DFT results

We ran DFT (PBEsol) on ordered LiBa<sub>0.5</sub>Ca<sub>0.5</sub>As (space group P-3m1) and found that its bulk modulus is 43 GPa.
When HfNbTi<sub>2</sub>N<sub>4</sub> (space group I4/mmm) is calculated with PET-OMAD-S (machine-learned potential), the bulk modulus is 275 GPa.
When Sc<sub>4</sub>Al<sub>3</sub> (space group P6/mmm) is calculated with PET-OMat-S (machine-learned potential), the bulk modulus is 65 GPa.
We ran PET-MAD-S 1.6 (machine-learned potential) on Cd<sub>6</sub>S<sub>2</sub>TeSe<sub>3</sub> (space group Cm) and found that its bulk modulus is 49 GPa.
We ran SevenNet-l3i5 (machine-learned potential) on Mg3ZnSn2O8 (space group R-3m) and found that its bulk modulus is 137 GPa.
We ran DFT (PBEsol) on Li<sub>2</sub>TiF<sub>6</sub> (space group P-31m) and found that its bulk modulus is 61 GPa.
When Nb<sub>4</sub>Ni (space group Fmmm) is calculated with DFT (PBEsol), the bulk modulus is 190 GPa.
We ran PET-OMat-S (machine-learned potential) on Ta2RhCo (space group P4/mmm) and found that its bulk modulus is 215 GPa.
We ran SevenNet-0 (machine-learned potential) on WIrCuAl<sub>3</sub> (space group P2/m) (remark: doubtful: it relaxed to a cell whose proportions differ from the given one's by over 8%) and found that its bulk modulus is 131 GPa.
We ran DFT (PBEsol) on LaAuZn2Ge (space group Imm2) and found that its bulk modulus is 96 GPa.
When double perovskite Ba<sub>2</sub>MgWO<sub>6</sub> is calculated with PET-OMAD-S (machine-learned potential), the bulk modulus is 129 GPa. Experiment gives it a bulk modulus of 137 GPa (powder, high-pressure equation of state).
When Ba2Mn2FeCoP4 (space group C222) is calculated with PET-OMat-S (machine-learned potential), the bulk modulus is 69 GPa.
When Cd<sub>4</sub>SbAs<sub>3</sub>Br<sub>4</sub> (space group Cm) is calculated with r2SCAN+D3(BJ) (remark: doubtful: it relaxed to a cell whose proportions differ from the given one's by over 8%), the bulk modulus is 15 GPa.
When Pd<sub>2</sub>Ga<sub>2</sub>Ge (space group P-3m1) is calculated with MACE-MPA-0 (machine-learned potential), the bulk modulus is 95 GPa.
We ran HSE03 on Nb<sub>3</sub>V<sub>3</sub>Al<sub>2</sub> (space group I4mm) and found that its bulk modulus is 164 GPa.
When In<sub>3</sub>P<sub>2</sub>As (space group I-4m2) is calculated with DFT (PBEsol), the bulk modulus is 63 GPa.
When SrSiO<sub>3</sub> (space group Pm-3m) is calculated with AFQMC, the bulk modulus is 232 GPa. Measurements on it find a bulk modulus of 211 GPa (diamond-anvil cell P-V data).
When SrHfP<sub>2</sub> (space group R-3m) is calculated with PET-MAD-S 1.6 (machine-learned potential), the bulk modulus is 84 GPa.
We ran DFT (PBEsol) on CsNa<sub>2</sub>Au<sub>3</sub>Bi<sub>2</sub> (space group R-3m) (remark: doubtful: it relaxed to a cell whose proportions differ from the given one's by over 8%) and found that its bulk modulus is 21 GPa.
We ran PET-OMat-S (machine-learned potential) on YNi<sub>4</sub>In (space group F-43m) and found that its bulk modulus is 130 GPa.
We ran DFT (PBEsol) on PtNi2Al (space group I-4m2) and found that its bulk modulus is 216 GPa.
When CrMn<sub>2</sub>Ni (space group P4/mmm) is calculated with PET-OMat-S (machine-learned potential), the bulk modulus is 71 GPa.
When ordered Sc<sub>0.625</sub>Ga<sub>0.375</sub>N (space group Immm) is calculated with DFT (PBEsol), the bulk modulus is 210 GPa.
When Ag<sub>3</sub>As<sub>11</sub> (space group Cm) is calculated with PET-OMat-S (machine-learned potential), the bulk modulus is 35 GPa.